Task: estimate the r²SCAN result for tetragonal YNbO4 in I4_1/a, no. 88.
Answer: volume per atom 12 Å³/atom
When YNbO4 (C2/c) is measured, the volume is 12.22 Å³/atom (diffraction).

Task: estimate the evGW0@r2SCAN result for wurtzstannite Cu2ZnSiSe4.
Answer: calculated largest eigenvalue gap in the neighborhood of the Fermi level 1.246 eV and calculated energy gap between occupied and unoccupied states 1.246 eV
Experiment gives Cu2ZnSiSe4 (Pmn21) a band gap of 2.2 eV (wurtz-stannite, indirect, E parallel to c, extrapolated to 0 K).

Task: estimate the r²SCAN result for a neutral La vacancy in La2Cu3PtGe4 in P-4m2 (30-atom cell).
Answer: avg. 1NN radial relaxation around the defect (+ outward, − inward) -0.027 angstrom and largest atomic shift in the host crystal 0.078 angstrom

Task: estimate the r2SCAN+D3(BJ)+SOC result for PtPd3 in P-6m2, no. 187.
Answer: DOS within ~0.2 eV of EF 1.826 states/eV per atom and mean Fermi speed 2.585 10⁵ m/s

Task: estimate the SOGGA result for Ga7AlN5As3 in P3m1, no. 156.
Answer: DOS within ~0.4 eV of EF 0.089 states/eV per atom

Q: What does r2SCAN+SOC give for the (0 0 1) surface of Pt8PdAl2 in C2/m, no. 12 (11.9 Å thick film)?
A: The DOS within ~0.2 eV of EF is 0.777 states/eV per atom.

Q: What does GGA-PBEsol give for the (11-20) surface of Ru5RhPt2 in P3m1, no. 156 (6.8 Å thick film)?
A: The surface energy is 3.2 J/m².

Q: What does GGA-PBEsol give for Ir4MgCd2Si in Amm2, no. 38?
A: The DOS within ~0.4 eV of EF is 0.444 states/eV per atom and the mixing energy relative to Ir4Cd3Si and Ir4Mg3Si in the I4/mmm structure is -13.57 meV per atom.

Q: What does WC give for Sc7TaAg4Zn4 in C2/m, no. 12 (pair in the far arrangement)?
A: The DOS within ~0.4 eV of EF is 0.914 states/eV per atom.

Q: What does SevenNet-0 (machine-learned potential) give for the (1 0 0) surface of Nb2Ni in I4/mcm, no. 140 (9.2 Å thick film)?
A: The surface energy is 2.3 J/m².

Task: estimate the HISS+SOC result for a (110) film of MgSbSe2Br (~11 Å thick, indexed on the ordered crystal's axes, outermost Br replaced by I).
Answer: calculated band gap 2.4 eV

Q: What does HISS give for P substituting for C (site 5 of 6) in Cr3Ta2NbC6 in P3m1 (1 in 24)?
A: The net spin magnetisation per cell is 26.32 Bohr magnetons and the maximum local spin moment is 2.457 Bohr magnetons.

Q: What does PET-OMat-S (machine-learned potential) give for a neutral B vacancy (site 1 of 2) in YbAl3B4O12 in R32 (40-atom cell, from the pure elements)?
A: The formation enthalpy is 10.8 eV.

Task: estimate the r2SCAN+D3(BJ) result for a sheet of CaOBr in C2/m, no. 12 (2-layer).
Answer: electron affinity χ 4.4 eV

Q: What does PET-MAD-S 1.6 (machine-learned potential) give for Sc8Te9Se3 in Pm, no. 6?
A: The ΔEf is -1.4 eV/atom.

Task: estimate the r²SCAN result for a neutral Zr-on-Mo antisite (site 3 of 3) in Zr2TiMo3N6 in P312 (36-atom cell).
Answer: avg. 1NN radial relaxation around the defect (+ outward, − inward) 0.024 angstrom and largest atomic shift in the host crystal 0.060 angstrom

Q: What does HSE06+D3 give for NbS2F2 in P-1, no. 2?
A: The lattice parameter a is 5.332 angstrom, the cell length b is 5.827 angstrom, the length of lattice vector c is 6.808 angstrom, the density is 3.841 g/cc, the mean nearest-neighbor separation is 2.065 angstrom and the average layer-to-layer distance is 6.099 angstrom.

Q: What does HSE give for the (110) surface of La2RhSn4 in Amm2 (8.1 Å film)?
A: The DOS within ~0.2 eV of EF is 0.511 states/eV per atom.

Q: What does r2SCAN+SOC give for RuPdSb in F-43m, no. 216?
A: The volume per atom is 19 Å³/atom.

Q: What does r2SCAN+rVV10 give for the (0 1 0) surface of In4GaPAs4 in Cm, no. 8 (6.3 Å thick film)?
A: The surface energy is 0.8 J/m².

Q: What does r²SCAN give for tin incorporated on the titanium sublattice (Sn_Ti) (site 3 of 3) in Ti5Al2C3 MAX phase (1 in every 20 substituted)?
A: The DOS within ~0.4 eV of EF is 0.330 states/eV per atom.

Task: estimate the GGA-PBEsol result for nickel incorporated on the cobalt sublattice (Ni_Co) in TaCoGe in F-43m, no. 216 (1 in every 8 substituted).
Answer: energy of substitution 0.9 eV

Task: estimate the MS-PBEl result for bromine incorporated on the boron sublattice (Br_B) (site 2 of 3) in YB4 in P4/mbm, no. 127 (x_Br = 6.25%).
Answer: DOS within ~0.4 eV of EF 0.213 states/eV per atom

Task: estimate the HSE result for Cs6P2Se5S in Cm, no. 8.
Answer: ⟨dNN⟩ for S 2.087 angstrom and ⟨dNN⟩ for Se 2.271 angstrom

Q: What does MACE-MPA-0+D3(BJ) (machine-learned potential) give for Hf2ZrS3Se3 in P31m, no. 157?
A: The ΔEf is -1.5 eV/atom.

Task: estimate the r²SCAN result for Hg8SeS3Te4 in C2, no. 5.
Answer: mixing energy relative to Hg2SeTe and Hg2STe in the I-42d structure 0.972 meV per atom

Q: What does HSE give for indium incorporated on the magnesium sublattice (In_Mg) (site 2 of 3) in Mg3Cd3Se2Te4 in P3m1, no. 156 (1 in every 9 substituted)?
A: The calculated largest eigenvalue gap in the neighborhood of the Fermi level is 1.379 eV and the calculated energy gap between occupied and unoccupied states is 0.000 eV.

Task: estimate the PET-MAD-S 1.6+D3(BJ) (machine-learned potential) result for LiGaSe2 in I-42d, no. 122.
Answer: volume per atom 23 Å³/atom
Measurements on LiGaSe2 (Pna21) find a volume of 22.98 Å³/atom (diffraction).

Task: estimate the DFT-LDA result for a neutral vacancy on the silver sublattice (V_Ag) in AgSn4 in C2/m, no. 12 (30-atom supercell, Sn-rich conditions).
Answer: formation enthalpy 0.8 eV

Task: estimate the GGA-PBEsol result for Zr3Si2 in P4/mbm.
Answer: DOS within ~0.4 eV of EF 0.695 states/eV per atom

Task: estimate the AM05 result for Mg2CdZn5O8 in R3m, no. 160.
Answer: calculated largest eigenvalue gap in the neighborhood of the Fermi level 0.436 eV and calculated energy gap between occupied and unoccupied states 0.436 eV

Q: What does r2SCAN+rVV10 give for the (1 0 0) surface of Mg2Sn2GeO8 in C2/m, no. 12 (5.0 Å thick film)?
A: The ionization potential is 7.4 eV.